According to DFT (r2SCAN), fluorite-type CoSi2 [Fm-3m] (-1% biaxial strain in the (111) plane) (remark: without LO-TO splitting) has a maximum zone-center phonon frequency (no LO-TO splitting) of 362 cm-1. At the PET-OMat-S (machine-learned potential) level, IrCo7 [Fmmm] (remark: without LO-TO splitting) shows a maximum zone-center phonon frequency (no LO-TO splitting) of 244 cm-1. At the DFT-LDA level, CuAu-ordered In0.5Ga0.5Sb (+1% biaxial strain in the (001) plane, other dimensions held) (remark: without LO-TO splitting) shows a maximum zone-center phonon frequency (no LO-TO splitting) of 199 cm-1. According to SevenNet-l3i5+D3(BJ) (machine-learned potential), ordered InSe0.75S0.25 [P3m1] (remark: without LO-TO splitting) has a maximum zone-center phonon frequency (no LO-TO splitting) of 263 cm-1. At the DFT (PBEsol) level, ordered AlP0.5Sb0.5 [R3m] (-1.5% biaxial strain in the (10-10) plane) (remark: without LO-TO splitting) shows a maximum zone-center phonon frequency (no LO-TO splitting) of 427 cm-1. According to GFN1-xTB (tight binding), a 2D slab of ZrPtS4 (+2% uniaxial strain in its plane, at right angles to a shortest lattice vector, other dimensions held) (remark: without LO-TO splitting) has a maximum zone-center phonon frequency (no LO-TO splitting) of 303 cm-1. At the DFT (PBE) level, Ga2S3 [R-3c] (on the lattice of In2S3) (remark: without LO-TO splitting) shows a maximum zone-center phonon frequency (no LO-TO splitting) of 238 cm-1. Measurements on unstrained Ga2S3 (Cc) find a highest zone-centre phonon of 411 cm⁻¹ (powder, infrared spectroscopy). According to DFT (PBEsol), TiWAl6 [P4/mmm] (remark: without LO-TO splitting) has a maximum zone-center phonon frequency (no LO-TO splitting) of 374 cm-1. At the DFT (PBE) level, a 2D slab of MoSeTe (remark: without LO-TO splitting) shows a maximum zone-center phonon frequency (no LO-TO splitting) of 315 cm-1. At the vdW-DF-cx level, ordered Mg0.5Zn0.5Se [P3m1] (+0.8% biaxial strain in the (0001) plane) (remark: without LO-TO splitting) shows a maximum zone-center phonon frequency (no LO-TO splitting) of 297 cm-1. According to PBE+D4, AlN (+2.4% biaxial strain in the (0001) plane) (remark: without LO-TO splitting) has a maximum zone-center phonon frequency (no LO-TO splitting) of 709 cm-1. As measured, AlN (F-43m) has a highest zone-centre phonon of 646 cm⁻¹ (film, infrared spectroscopic ellipsometry). At the rigid-ion Morse (force field) level, Ba3Ti2SnO9 [Pmm2] (remark: doubtful; without LO-TO splitting) shows a maximum zone-center phonon frequency (no LO-TO splitting) of 706 cm-1. At the PET-OMat-S (machine-learned potential) level, WTiV2O8 [C2/m] (remark: without LO-TO splitting) shows a maximum zone-center phonon frequency (no LO-TO splitting) of 869 cm-1. According to DFT (PBE), a 2D slab of GeSe (remark: without LO-TO splitting) has a maximum zone-center phonon frequency (no LO-TO splitting) of 232 cm-1. At the DFT (r2SCAN) level, Cs2AgInCl6 double perovskite [Fm-3m] (remark: without LO-TO splitting) shows a maximum zone-center phonon frequency (no LO-TO splitting) of 283 cm-1. As measured, Cs2AgInCl6 (Fm-3m) has a highest zone-centre phonon of 298 cm⁻¹ (powder, Raman spectroscopy). According to DFT (PBEsol), ordered Si0.25Sn0.25Ge0.5O2 [Cmmm] (remark: without LO-TO splitting) has a maximum zone-center phonon frequency (no LO-TO splitting) of 833 cm-1. At the DFT (PBEsol) level, hcp Co (remark: without LO-TO splitting) shows a maximum zone-center phonon frequency (no LO-TO splitting) of 268 cm-1. According to PBEsol+U, LiCuS [F-43m] (remark: without LO-TO splitting) has a maximum zone-center phonon frequency (no LO-TO splitting) of 376 cm-1. At the DFT (PBEsol) level, a 2D slab of ordered InTe0.5Se0.5 (-1% uniaxial strain in its plane, at right angles to a shortest lattice vector) (remark: without LO-TO splitting) shows a maximum zone-center phonon frequency (no LO-TO splitting) of 214 cm-1. At the DFT (PBEsol) level, CsNaF2 [R-3m] (remark: without LO-TO splitting) shows a maximum zone-center phonon frequency (no LO-TO splitting) of 268 cm-1. At the PET-OMAD-S+D3(BJ) (machine-learned potential) level, ordered In0.75Ga0.25Te0.5Se0.5 [P3m1] (remark: without LO-TO splitting) shows a maximum zone-center phonon frequency (no LO-TO splitting) of 248 cm-1. According to MACE-MPA-0 (machine-learned potential), NiCu2 [Fm-3m] (remark: without LO-TO splitting) has a maximum zone-center phonon frequency (no LO-TO splitting) of 237 cm-1. At the PET-OMAD-S (machine-learned potential) level, anti-NiAs-type NbN (-3% biaxial strain in the (10-10) plane) (remark: without LO-TO splitting) shows a maximum zone-center phonon frequency (no LO-TO splitting) of 704 cm-1. At the MACE-MPA-0 (machine-learned potential) level, PbSc2ZrO6 [R32] (remark: without LO-TO splitting) shows a maximum zone-center phonon frequency (no LO-TO splitting) of 678 cm-1. According to MACE-MPA-0 (machine-learned potential), InN (-2.25% biaxial strain in the (11-20) plane) (remark: without LO-TO splitting) has a maximum zone-center phonon frequency (no LO-TO splitting) of 560 cm-1. In the lab, InN (F-43m) shows a highest zone-centre phonon of 457 cm⁻¹ (film, Raman scattering). According to DFT (PBE), ordered HgS0.5Te0.5 [P4/mmm] (remark: without LO-TO splitting) has a maximum zone-center phonon frequency (no LO-TO splitting) of 153 cm-1. According to DFT (PBE), SnNiPF [P4/mmm] (remark: without LO-TO splitting) has a maximum zone-center phonon frequency (no LO-TO splitting) of 353 cm-1. According to DFT (PBEsol), ilmenite-type LiAsO3 (+1.6% biaxial strain in the (0001) plane) (remark: without LO-TO splitting) has a maximum zone-center phonon frequency (no LO-TO splitting) of 699 cm-1. At the rigid-ion Morse (force field) level, Mg2TiGeO6 [R3] (remark: without LO-TO splitting) shows a maximum zone-center phonon frequency (no LO-TO splitting) of 831 cm-1. According to PBEsol+D3(BJ), zinc-blende Si0.5Ge0.5 (remark: without LO-TO splitting) has a maximum zone-center phonon frequency (no LO-TO splitting) of 416 cm-1. Experiment gives Si0.5Ge0.5 (diamond-type random alloy, Fd-3m) a highest zone-centre phonon of 490 cm⁻¹ (film, 300 K, Raman scattering). According to DFT (PBEsol), a sheet of LiSbSe2 (+1% biaxial strain in its plane) (remark: without LO-TO splitting) has a maximum zone-center phonon frequency (no LO-TO splitting) of 283 cm-1. According to DFT (PBE), Ga2AlSbAs2 [I-4m2] (remark: without LO-TO splitting) has a maximum zone-center phonon frequency (no LO-TO splitting) of 344 cm-1.